When Sr$_{2}$FeOsO$_{6}$ (P4/mmm, No. 123) (ordered P4/mmm structure with 33% unlike-atom pairs) is calculated with PBE, the V/N is 12 Å3/atom.
When ordered PbZr$_{0.5}$Ti$_{0.5}$O$_{3}$ (P4/mmm, No. 123) is calculated with PBE, the mass per unit volume is 7.957 g/cm3, the ⟨d$_{NN}$⟩ is 2.173 Å, the lattice parameter a is 5.746 Å, the c is 4.106 Å and the mean distance between the zirconium site and the 6 closest atoms is 2.083 Å.
We ran MACE-MPA-0 (machine-learned potential) on ScAlGeO (R$\bar{3}$m, No. 166) (remark: doubtful: it relaxed to a cell whose proportions differ from the given one's by over 8%) and found that its V/N is 17 Å3/atom.
When high quartz (SiO$_{2}$) is calculated with BKS (force field), the V/N is 14 Å3/atom. Experimentally, it has a volume of 13.23 Å³/atom (diffraction).
When K$_{2}$Se$_{3}$ (Cmc2$_{1}$, No. 36) ((010) biaxial strain, ε = -3%) is calculated with PBE+D3(BJ) (remark: doubtful), the harmonic average of the effective mass of holes over crystal directions is 1.151 m_e.
We ran PBEsol on Nb2WMo2 (C2/m) (-1.2% uniaxial strain along [010]) and found that its maximum first-shell Mo–neighbour separation r$_{max}$ is 3.253 Å and its mean strain normal to the load axis is 0.426 %.
When CoHg$_{5}$O$_{6}$ (P3m1, No. 156) is calculated with HSEsol, the calculated E$_{g}$ is 0.0 eV.
We ran PBE0@PBE on BaPbHf$_{2}$O$_{6}$ (P4/mmm, No. 123) ((001) biaxial strain, ε = -3%) and found that its calculated E$_{g}$ is 5.4 eV.
When cuprite Cu$_{2}$O is calculated with r2SCAN, the V/N is 13 Å3/atom. In the lab, it shows a volume of 12.96 Å³/atom (diffraction).
We ran mBJ on GeTiO$_{3}$ (Amm2, No. 38) (at a pressure of 8 GPa) and found that its calculated E$_{g}$^dir is 2.623 eV.
When Au$_{2}$O$_{3}$ (Fdd2, No. 43) is calculated with PBEsol, the lattice parameter a is 10.47 Å, the unit cell dimension b is 12.81 Å, the c is 3.910 Å, the mass per unit volume is 11.19 g/cm3, the ⟨d$_{NN}$⟩ is 1.979 Å and the shortest Au–neighbor distance in the first coordination shell is 1.959 Å. Measurements on Au2O3 (Fdd2) find a = 10.52, b = 12.827, c = 3.838 Å (diffraction, on the paper's own axes) and a density of 11.33 g/cm³.
We ran PBEsol on Cu6AlGa (Pmm2) and found that its V/N is 12 Å3/atom.
We ran r2SCAN on Au$_{3}$CuSn$_{4}$ (P2/m, No. 10) and found that its V/N is 22 Å3/atom.
When Si$_{2}$N$_{2}$O (Cmc2$_{1}$, No. 36) (uniaxial ε_[100] = +2.4%, ε$_{⊥}$ = 0) is calculated with LDA, the electron effective mass is 0.48 m_e.
When MnCoPdNi (Pmm2, No. 25) ((001) biaxial strain, ε = -2%) is calculated with PBE, the electronic density of states near the Fermi level (within about 0.2 eV) is 0.746 states/eV per atom, the Fermi-surface average of v$_{F}$ is 2.930 10⁵ m/s, the spin polarization ratio near the Fermi energy is -54.94 %, the highest spin moment of any atom is 3.344 μ_B, the strain-induced change in total energy is 10.76 meV/atom and the half-trace of the in-plane stress tensor (compression negative) is -6.311 GPa.
We ran PBE on Hf$_{4}$ZrC$_{4}$N (R3m, No. 160) and found that its V/N is 12 Å3/atom.